Simulation summary

hcp Cu [P63/mmc], under +1.5% of biaxial strain in the (0001) plane by DFT-PBEsol => unit-cell parameter a 2.562 Å, c lattice constant 4.098 Å
Ti2Ni2GeSi [R3m], Au substituting for Ni (next to 1 Ge, 3 Si and 4 Ti), 1 in 8 by DFT-r2SCAN => unit-cell parameter a 3.985 Å, c lattice constant 19.53 Å, average of the 8 shortest interatomic distances from the doping site 2.554 Å, relative change in volume per atom 3.086 %
KYSiS4 [P21], Zr substituting for Y, 1 in 4 by DFT-r2SCAN => unit-cell parameter a 6.368 Å, lattice parameter b 6.588 Å, c lattice constant 8.577 Å, average of the 7 shortest interatomic distances from the doping site 2.743 Å, relative change in volume per atom -1.276 %
Ni6Cu5Al [Immm] by DFT-r2SCAN => unit-cell parameter a 3.581 Å, lattice parameter b 6.884 Å, c lattice constant 10.70 Å
orthorhombic ordered Mg₀.₅Cd₀.₅Se₀.₂₅Te₀.₇₅ [Pmm2] by DFT-r2SCAN => unit-cell parameter a 4.532 Å, lattice parameter b 9.071 Å, c lattice constant 6.341 Å
cubic MgTiF₆ [Fm3̄m], copper on the magnesium site, 1 in every 8 substituted by DFT-r2SCAN => unit-cell parameter a 7.692 Å, average of the 6 shortest interatomic distances from the doping site 1.987 Å, relative change in volume per atom 0.188 %
trigonal VTa₄NbC₆ [P3m1], titanium on the vanadium site, 1 in every 4 substituted by DFT-r2SCAN => unit-cell parameter a 3.135 Å, c lattice constant 15.29 Å, average of the 6 shortest interatomic distances from the doping site 2.177 Å, relative change in volume per atom 0.449 %
tetragonal La₂Ni₄GeP₃ [P4̄m2], silicon on the germanium site, 1 in every 4 substituted by DFT-r2SCAN => unit-cell parameter a 4.073 Å, c lattice constant 9.433 Å, average of the 4 shortest interatomic distances from the doping site 2.293 Å, relative change in volume per atom -0.429 %
tetragonal Pb₃SnSe₄ [I4/mmm] by DFT-r2SCAN => unit-cell parameter a 6.140 Å, c lattice constant 12.29 Å
triclinic In₂AlSb₃ [P1], germanium on the aluminum site, 1 in every 6 substituted by DFT-PBEsol => unit-cell parameter a 4.311 Å, lattice parameter b 4.323 Å, c lattice constant 8.493 Å, average of the 5 shortest interatomic distances from the doping site 2.920 Å, relative change in volume per atom 0.198 %
hexagonal Zr₃O [P6₃22] by DFT-r2SCAN => unit-cell parameter a 5.652 Å, c lattice constant 5.195 Å, density 6.694 g cm⁻³, mean distance to the closest neighbouring atom 2.273 Å, minimum nearest-neighbour distance 2.273 Å; vs measured: Zr3O (P6322): a = 5.617, c = 5.185 Å (powder, doped, neutron diffraction)
monoclinic Cu₅Si₁₀Ge₂P₁₃ [Cm], short dopant–dopant distance by DFT-r2SCAN => unit-cell parameter a 12.03 Å, lattice parameter b 11.23 Å, c lattice constant 8.973 Å, shortest Ge–Ge distance 3.185 Å
Ba4ZnIn2 [I4/mmm], Ga substituting for Zn, 1 in 4 by DFT-r2SCAN => unit-cell parameter a 8.461 Å, c lattice constant 8.279 Å, average of the 8 shortest interatomic distances from the doping site 3.603 Å, relative change in volume per atom -0.045 %
orthorhombic NbMo₂ReTe₈ [Pmm2], bismuth on the tellurium site (site 4 of 4), 1 in every 32 substituted by r2SCAN+rVV10 => unit-cell parameter a 3.575 Å, lattice parameter b 14.02 Å, c lattice constant 6.165 Å, average of the 3 shortest interatomic distances from the doping site 2.848 Å, relative change in volume per atom -0.607 %
FrSbO3 [P-1] by DFT-HSE06 => unit-cell parameter a 5.384 Å, c lattice constant 28.80 Å
Ta2Cu3 [I4/mmm], Zn substituting for Cu (next to 8 Cu and 4 Ta), 1 in 15 by DFT-r2SCAN => unit-cell parameter a 2.776 Å, c lattice constant 18.49 Å, average of the 12 shortest interatomic distances from the doping site 2.692 Å, relative change in volume per atom 0.581 %
monoclinic ordered Hg₀.₄Zn₀.₆S [Cm], aluminum on the zinc site (site 3 of 3), 1 in every 9 substituted by DFT-r2SCAN => unit-cell parameter a 13.14 Å, lattice parameter b 3.920 Å, c lattice constant 9.823 Å, average of the 4 shortest interatomic distances from the doping site 2.283 Å, relative change in volume per atom 1.250 %
Y3Pd2Sn3 [P31m], Cd substituting for Pd, 1 in 6 by DFT-r2SCAN (remark: doubtful: the cells may differ in a second way, such as a distortion that only some of them made, so their differences needn't come from the stated change) => unit-cell parameter a 7.893 Å, c lattice constant 3.665 Å, average of the 9 shortest interatomic distances from the doping site 3.111 Å, relative change in volume per atom 5.107 %
hexagonal ordered V₂Ge₀.₅Si₀.₅N [P6̄m2], aluminum on the germanium site, 1 in every 4 substituted by DFT-r2SCAN => unit-cell parameter a 2.931 Å, c lattice constant 12.15 Å, average of the 12 shortest interatomic distances from the doping site 2.801 Å, relative change in volume per atom -0.039 %
cubic MgTe [F4̄3m] by DFT-HSE06 => unit-cell parameter a 6.463 Å; vs measured: a = 6.42 Å (zincblende)
tetragonal SrLaRu₂Ge₂ [P4mm], gallium on the germanium site (site 1 of 2), 1 in every 8 substituted by DFT-r2SCAN => unit-cell parameter a 4.375 Å, c lattice constant 7.173 Å, average of the 4 shortest interatomic distances from the doping site 2.543 Å, relative change in volume per atom 0.654 %
HgZn2Te3 [Cc], As substituting for Te (site 2 of 3), 5.56% As by DFT-r2SCAN => unit-cell parameter a 7.628 Å, lattice parameter b 13.22 Å, c lattice constant 7.632 Å, average of the 4 shortest interatomic distances from the doping site 2.452 Å, relative change in volume per atom -1.500 %
cubic RuO₂ [Pa3̄], sulfur on the oxygen site, 1 in every 32 substituted by DFT-r2SCAN => unit-cell parameter a 4.869 Å, average of the 3 shortest interatomic distances from the doping site 2.130 Å, relative change in volume per atom 1.905 %
Li2SrSnSe4 [I-42m], Cd substituting for Li, 1 in 8 by DFT-r2SCAN => unit-cell parameter a 7.076 Å, c lattice constant 8.355 Å, average of the 4 shortest interatomic distances from the doping site 2.674 Å, relative change in volume per atom 1.700 %
hexagonal MgFe₂ [P6₃/mmc] by DFT-r2SCAN => unit-cell parameter a 4.994 Å, c lattice constant 8.049 Å, density 5.196 g cm⁻³, mean distance to the closest neighbouring atom 2.610 Å, minimum nearest-neighbour distance 2.468 Å
Ta6VC7 [R-3m], W substituting for Ta (site 1 of 3), 16.7% W by DFT-r2SCAN => unit-cell parameter a 3.123 Å, c lattice constant 53.26 Å, average of the 6 shortest interatomic distances from the doping site 2.193 Å, relative change in volume per atom -1.015 %
tetragonal Ba₄Hf₃S₁₀ [I4/mmm], bismuth on the hafnium site (site 2 of 2), 1 in every 6 substituted by DFT-r2SCAN => unit-cell parameter a 5.030 Å, c lattice constant 35.80 Å, average of the 6 shortest interatomic distances from the doping site 2.670 Å, relative change in volume per atom 2.900 %
MgAc2O4 [I4/mmm] by DFT-HSE06 => unit-cell parameter a 3.945 Å, c lattice constant 13.09 Å, density 8.845 g cm⁻³, mean distance to the closest neighbouring atom 2.205 Å, minimum nearest-neighbour distance 1.972 Å
monoclinic BiBO₃ [P2₁/c] by DFT-HSE06 => unit-cell parameter a 6.631 Å, lattice parameter b 5.069 Å, c lattice constant 8.418 Å; vs measured: a = 6.585, b = 5.027, c = 8.349 Å (experimental cell quoted from Z. Naturforsch. B 59, on the paper's own axes)
Ni3In [P63/mmc], Ta substituting for In, 1 in 6 by DFT-r2SCAN => unit-cell parameter a 5.250 Å, c lattice constant 4.187 Å, average of the 12 shortest interatomic distances from the doping site 2.587 Å, relative change in volume per atom -1.313 %
orthorhombic Mn₃Al₂B₂ [Cmmm] by DFT-PBEsol => unit-cell parameter a 2.855 Å, lattice parameter b 17.11 Å, c lattice constant 2.815 Å
tetragonal La₂Ni₄P₃ [I4̄m2] by DFT-r2SCAN => unit-cell parameter a 3.981 Å, c lattice constant 18.54 Å, density 6.843 g cm⁻³, mean distance to the closest neighbouring atom 2.454 Å, minimum nearest-neighbour distance 2.232 Å